Simulation summary

Within r2SCAN meta-GGA, InGa3O6 [P-1] is found to have a computed least direct gap of 2.66 eV. When In0.5Ga1.5O3 (alloy, monoclinic beta-Ga2O3 type (dominant), C2/m) is measured, the band gap is 4.55 eV (film).
Mg4OSe3 [Pmn21] was studied in HSE06 hybrid DFT, where its computed least direct gap equals 3.19 eV and its computed band gap with spin-orbit coupling equals 3.07 eV.